First-principles data

Formula	Symmetry	Case	Method	Remark	Result	measured
barium zirconium osmium oxide Ba3Zr2Os2O12	P63/mmc	-	DFT (r2SCAN)	-	calculated density 6.91 g cm⁻³; E_compound − E_competing phases 30 meV atom⁻¹; energy of cohesion 6.24 eV atom⁻¹	-
strontium lanthanum scandium oxide SrLaScO4	Cmc21	-	hybrid DFT (HSE06)	-	calculated band gap 5.40 eV	-
potassium thallium telluride KTlTe2	I-4	-	r2SCAN+rVV10	-	calculated band gap 0.10 eV	-
barytocalcite Ba0.5Ca0.5CO3	-	-	DFT (r2SCAN)	-	G-modulus 30 GPa; tensile modulus 77 GPa	-
cesium cobalt oxide Cs3Co2O5	C2/m	-	r2SCAN+U	the magnetic order is undecided	magnetization M 0.00 μB per atom	-
cerium beryllium silicide Ce3BeSi5	P-62m	-	DFT (PBE)	-	heat of formation -0.65 eV atom⁻¹	-
BaFe2O4	P-62c	transition: Néel	r2SCAN+U fit to orders, mean field	-	molecular-field Néel point (fit to ordered spin states) 1408 K	-
lead aluminum tantalum oxide Pb2AlTaO6	Fm-3m	-	HSE06 with spin-orbit coupling	-	calculated band gap 3.37 eV	-
Ti3O4F4	P-4m2	-	r2SCAN+rVV10	-	mean atomic volume 11.3 Å^3/atom	-
PaNF2	Cmcm	-	r2SCAN+rVV10	-	calculated density 7.49 g cm⁻³; E_compound − E_competing phases 319 meV atom⁻¹; energy of cohesion 6.37 eV atom⁻¹	-
cesium protactinium selenide CsPaSe3	Pm-3m	-	Slack's formula on r2SCAN+rVV10's elastic constants	-	κ_lat at room temperature from Slack's equation 5.7 W/m·K	-
CeFe3Rh12 intermetallic	R-3m	-	DFT (r2SCAN)	-	mean atomic volume 14.2 Å^3/atom	-
BaSrLuTaO6	I-4	-	DFT (r2SCAN)	-	calculated band gap 4.18 eV	-
lanthanum metaborate	P21	-	DFT (r2SCAN)	-	mean atomic volume 8.9 Å^3/atom	LaB3O6 (C2/c): volume 10.53 Å³/atom (diffraction)
mercury beryllium chromium chloride HgBe3CrCl8	C2	-	r2SCAN+U	-	magnetization M 0.00 μB per atom	-
copper chromium titanium selenide Cu2Cr2Ti3Se8	P-3m1	-	r2SCAN+rVV10	-	mean atomic volume 19.7 Å^3/atom	-
cesium lanthanum lutetium oxide Cs2LaLuO4	P-3m1	-	r2SCAN+rVV10	-	calculated density 6.97 g cm⁻³; E_compound − E_competing phases 44 meV atom⁻¹; energy of cohesion 5.57 eV atom⁻¹	-
CoSn-type RhPb	-	-	DFT (PBE)	-	G-modulus 50 GPa; tensile modulus 130 GPa	-
FeNbO4	I41md	-	r2SCAN+rVV10	-	mean atomic volume 11.0 Å^3/atom	FeNbO4 (P2/c): volume 10.82 Å³/atom (diffraction)
2H-barium manganese trioxide	P63/mmc	-	r2SCAN+rVV10	-	calculated density 5.98 g cm⁻³; E_compound − E_competing phases 6 meV atom⁻¹; energy of cohesion 5.54 eV atom⁻¹	BaMnO3 (β, hexagonal, P63/mmc): density 6.11 g/cm³ (X-ray density)
iron rhodium hydride Fe7RhH	Pmm2	-	DFT (r2SCAN)	-	calculated density 8.24 g cm⁻³; E_compound − E_competing phases 13 meV atom⁻¹; energy of cohesion 4.55 eV atom⁻¹; electronic DOS g(E_F) 0.34 per eV per atom	-
potassium rhodium oxide K2RhO3	Cmcm	-	DFT (r2SCAN)	-	first-step weight loss due to O2 release 2.3 %	-
GdIr2 intermetallic	P63/mmc	-	DFT (r2SCAN)	-	bulk modulus B_0 210 GPa	-
2H-copper scandium oxide	P63/mmc	-	DFT (PBE)	-	calculated density 4.48 g cm⁻³; E_compound − E_competing phases -3 meV atom⁻¹; energy of cohesion 5.84 eV atom⁻¹	-